[DFT (PBEsol)] TiSi2-type Al2Ru, -2% (001) biaxial strain: strain energy = 13.66 meV/atom, direction-averaged in-plane stress σ_ip (positive for tension) = -8.358 GPa
[r2SCAN meta-GGA] triclinic ordered Rb0.5Li0.5HBrCl [#1]: orientationally averaged effective hole mass (harmonic average) = 1.537 mₑ, energy difference ΔE with respect to the C2 arrangement having 67% dissimilar-atom pairs = 3.382 meV/atom
[DFT (PBEsol)] tetragonal O4Pb2V [#139]: enthalpy of formation = -1.7 eV per atom
[DFT (PBEsol)] cubic InRh7 [#225]: polycrystalline Poisson's ratio ν (Hill average) = 0.276, polycrystalline longitudinal elastic wave velocity v_l = 6.005 km/s, v_t (polycrystal) = 3.342 km/s, Debye temperature (elastic) = 458.5 K
[PET-OMAD-S (machine-learned potential)] monoclinic Lu4SnTe4 [#12]: volume per atom = 30 Å³ per atom
[mBJ] YTaO4 [P-4m2]: calculated electronic band gap = 3.9 eV [observed: YTaO4 (phase not stated): optical gap = 5.0 eV (luminescence excitation spectrum)]
[r²SCAN+rVV10] rhombohedral S2Sb4Se [#166]: a-axis lattice constant = 4.064 angstrom, unit-cell edge length c = 39.62 angstrom, ρ = 5.541 g/cm3, mean nearest-neighbor separation = 2.787 angstrom
[rMGGAC] trigonal Au3Ca2In2Pd [#156], P = 1 GPa (remark: doubtful: the run may have ended in a false, metastable or unconverged electronic or spin state): near-Fermi-level density of states (DOS, window half-width ≈ 0.2 eV) = 0.458 states/eV per atom
[r²SCAN+SOC] 1T-PdSe2 [P-3m1], +2.4% shear strain between [0001] and [1-100]: near-Fermi-level density of states (DOS, window half-width ≈ 0.2 eV) = 0.376 states/eV per atom, mean Fermi velocity ⟨v_F⟩ = 4.946 10⁵ m/s, strain energy = 0.590 meV/atom, stress in shear = 0.382 GPa
[DFT (PBEsol)] Ba2N6BrF [Pm]: enthalpy of formation = -1.1 eV per atom
[DFT-LDA] monoclinic Cl8SnSr2 [#12] (remark: doubtful: it includes the strain energy of another functional's geometry): enthalpy of formation = -1.9 eV per atom
[N12] tetragonal InMg5Ni [#123], +1.5% biaxial strain in (001), no Poisson relaxation: near-Fermi-level density of states (DOS, window half-width ≈ 0.2 eV) = 0.389 states/eV per atom, strain energy = 2.760 meV/atom, direction-averaged in-plane stress σ_ip (positive for tension) = 1.608 GPa
[PET-MAD-S 1.6+D3(BJ) (machine-learned potential)] oxammite (C2H10N2O5), P = 2 GPa (remark: without LO-TO splitting): highest Γ-point phonon frequency = 3323 cm-1
[MS1] trigonal Se4Te2Ti3 [#156], P = 3 GPa: near-Fermi-level density of states (DOS, window half-width ≈ 0.2 eV) = 0.462 states/eV per atom
[PET-OMAD-S (machine-learned potential)] rhombohedral Al3As4Bi3In4 [#160]: lowest zone-centre optic mode frequency (negative when imaginary) = 13.02 cm-1
[DFT-LDA] hexagonal MoS4Ta [#187]: near-Fermi-level density of states (DOS, window half-width ≈ 0.2 eV) = 0.408 states/eV per atom
[vdW-DF-C09] orthorhombic AlCu6Ti [#25]: enthalpy of formation = -0.1 eV per atom
[HSE06 hybrid DFT] hexagonal RuY [#194]: near-Fermi-level density of states (DOS, window half-width ≈ 0.2 eV) = 0.351 states/eV per atom, mean Fermi velocity ⟨v_F⟩ = 7.647 10⁵ m/s, G_H = 43.32 GPa, Hill-averaged Young's modulus = 114.6 GPa, E − E(CsCl-type) = 37.46 meV/atom, polycrystalline Poisson's ratio ν (Hill average) = 0.322
[PET-OMat-S (machine-learned potential)] Heusler MnNi2Sb, +2% [001] uniaxial strain: strain energy = 0.148 meV/atom, uniaxial tensile stress (negative in compression) = 0.147 GPa
[HISS] tetragonal Cu4Ni [#139]: calculated electronic band gap = 0.0 eV [observed: Cu0.8Ni0.2 (alloy): band gap = 0 eV (metallic, no gap)]
[PBEsol+DMFT] tetragonal Al2CrGa [#139]: largest lasting magnetic moment of any d shell in the paramagnetic regime = 1.468 μB, largest instantaneous d-shell magnetic moment = 2.346 μB
[HISS] monoclinic C4H10Cl2N10Zn [#15], P = 4 GPa (remark: doubtful): electron effective mass m* = 8.53 mₑ
[HSE06+D3(BJ)] triclinic C16H22O8 [#2], P = 1 GPa: calculated minimum direct energy gap = 3.923 eV, orientationally averaged effective hole mass (harmonic average) = 2.905 mₑ
[DFT (PBEsol)] Al2PAs [Pmn21], -2.4% uniaxial strain along [010] (remark: without LO-TO splitting): highest Γ-point phonon frequency = 447 cm-1
[BLYP] YSn2 [P6/mmm]: enthalpy of formation = -0.2 eV per atom [observed: YSn2 (Cmcm): formation enthalpy = -194.5 kJ/mol (direct isoperibol calorimetry)]
[rVV10] monoclinic F4Sn [#15]: lowest zone-centre optic mode frequency (negative when imaginary) = 107.5 cm-1
[HSE06 hybrid DFT] monoclinic Au6Sn5 [#15], +0.75% (001) biaxial strain: volume per atom = 23 Å³ per atom
[r2SCAN meta-GGA] orthorhombic BeMg3Se2Te2 [#25]: electron effective mass m* = 0.25 mₑ
[DFT (PBEsol)] monoclinic ordered Ga0.4Sc0.6N [#12], +3% (010) biaxial strain: volume per atom = 11 Å³ per atom
[HSE06+D3] monoclinic C5H5FBrN [#11], P = 3 GPa: volume per atom = 10 Å³ per atom
[SCAN+rVV10] cubic PbSe3Zr [#221]: energy at which optical absorption first reaches 10 per micrometre = 1.248 eV, 589 nm reflectivity = 49.40 %, real refractive index (589 nm) = 3.502, k (589 nm) = 2.723, real refractive index (193 nm) = 1.177, k (193 nm) = 1.433
[HSE06 hybrid DFT] rhombohedral Ag3Mn3S8V [#166], -0.75% (0001) biaxial strain: net magnetization = 0.9 μB per atom